{"compound": "TlSe-type In0.5Ga0.5Se", "space_group": "I4/mcm", "method": "HSE06", "volume [Å³ per atom]": 26.2}
{"compound": "IrPtAl2", "space_group": "Cmme", "method": "HSE06", "volume [Å³ per atom]": 14.1}
{"compound": "TaAl4", "space_group": "I4/m", "method": "HISS+SOC", "volume [Å³ per atom]": 16.0}
{"compound": "Ti", "space_group": "P6/mmm", "system": "uniaxial strain ε = -0.75% along [0001]", "method": "HSEsol", "volume [Å³ per atom]": 16.4, "experiment": "unstrained Ti (P63/mmc): volume 17.66 Å³/atom (diffraction)"}
{"compound": "In2Al2AsBi3", "space_group": "P3m1", "method": "PBEsol+SOC", "volume [Å³ per atom]": 32.5}
{"compound": "ordered Mg0.125Zn0.875O", "space_group": "P3m1", "system": "(0001) plane strained biaxially by +1.5%", "method": "r2SCAN", "volume [Å³ per atom]": 12.0}
{"compound": "Na2InAlSe2S2", "space_group": "C2", "method": "r2SCAN+SOC", "volume [Å³ per atom]": 26.2}
{"compound": "PdPt7In4", "space_group": "P-1", "method": "PBEsol", "volume [Å³ per atom]": 16.4}
{"compound": "B2 YAg", "method": "PET-OMAD-S (machine-learned potential)", "volume [Å³ per atom]": 23.0, "experiment": "volume 23.52 Å³/atom (diffraction)"}
{"compound": "ordered MgAs0.5P3.5", "space_group": "P1", "system": "(001) plane strained biaxially by +2%", "method": "r2SCAN", "volume [Å³ per atom]": 20.8}
{"compound": "orthorhombic LaYO3", "space_group": "Pnma", "method": "r2SCAN", "volume [Å³ per atom]": 15.3}
{"compound": "NbZr2S3Te3", "space_group": "Cm", "method": "HSE06+D3(BJ)", "volume [Å³ per atom]": 23.3}
{"compound": "B4P2AsSb", "space_group": "Amm2", "system": "at a pressure of 5 GPa", "method": "GFN1-xTB (tight binding)", "volume [Å³ per atom]": 12.9}
{"compound": "Ga4P2AsSb", "space_group": "I-4", "method": "GFN1-xTB (tight binding)", "volume [Å³ per atom]": 24.2}
{"compound": "NaAlGeO4", "space_group": "I-4", "method": "r2SCAN", "volume [Å³ per atom]": 13.9}
{"compound": "KSi", "space_group": "P3m1", "method": "vdW-DF", "volume [Å³ per atom]": 34.8, "experiment": "KSi (P-43n): volume 31.40 Å³/atom (293 K, diffraction)"}
{"compound": "Cs2CaMgAs2", "space_group": "P-4m2", "method": "BLYP", "volume [Å³ per atom]": 37.5}
{"compound": "Ti4PdAg3", "space_group": "P4/mmm", "method": "r2SCAN", "volume [Å³ per atom]": 16.4}
{"compound": "MnCo", "space_group": "Pm-3m", "method": "HSE06", "remark": "doubtful", "volume [Å³ per atom]": 14.2}
{"compound": "Rb3CdH5", "space_group": "I4/mcm", "system": "(001) plane strained biaxially by +2.4%", "method": "PET-MAD-S 1.6 (machine-learned potential)", "volume [Å³ per atom]": 21.8}
{"compound": "antiferroelectric NaCN", "method": "vdW-DF-cx", "volume [Å³ per atom]": 16.0}
{"compound": "Ru4Zr3Ge", "space_group": "Im-3m", "method": "r2SCAN", "volume [Å³ per atom]": 16.2}
{"compound": "Li2TlPO4", "space_group": "I-42m", "method": "PET-MAD-S 1.6 (machine-learned potential)", "volume [Å³ per atom]": 12.4}
{"compound": "ordered InSe0.25S0.75", "space_group": "Cm", "system": "(100) plane strained biaxially by +1%", "method": "r2SCAN+D3(BJ)", "volume [Å³ per atom]": 27.7}
{"compound": "alpha-Sn", "method": "PBEsol", "volume [Å³ per atom]": 35.0, "experiment": "volume 34.19 Å³/atom (diffraction)"}
{"compound": "Sn2O3", "space_group": "C2/m", "system": "+1% biaxial strain in the (001) plane", "method": "r2SCAN+D3(BJ)", "volume [Å³ per atom]": 16.0}
{"compound": "ordered Sn0.5Ge0.5", "space_group": "P-6m2", "method": "HSE12", "volume [Å³ per atom]": 28.5}
{"compound": "TaAu5", "space_group": "C2/m", "system": "(001) plane strained biaxially by +1.5%", "method": "CHGNet 0.3.0 (machine-learned potential)", "remark": "doubtful: it relaxed to a cell whose proportions differ from the given one's by over 8%", "volume [Å³ per atom]": 18.4}
{"compound": "ZrTe", "space_group": "P4/nmm", "method": "rVV10", "volume [Å³ per atom]": 26.4, "experiment": "ZrTe (P-6m2): volume 23.68 Å³/atom (diffraction)"}
{"compound": "Co3Ag2Ru3", "space_group": "P3m1", "method": "HSE12s", "remark": "not the ground state; doubtful", "volume [Å³ per atom]": 14.8}
{"compound": "NiCu5", "space_group": "C2/m", "method": "mBEEF", "volume [Å³ per atom]": 11.1}
{"compound": "Ba3SrTaNbO9", "space_group": "P3m1", "method": "PBEsol", "volume [Å³ per atom]": 15.4}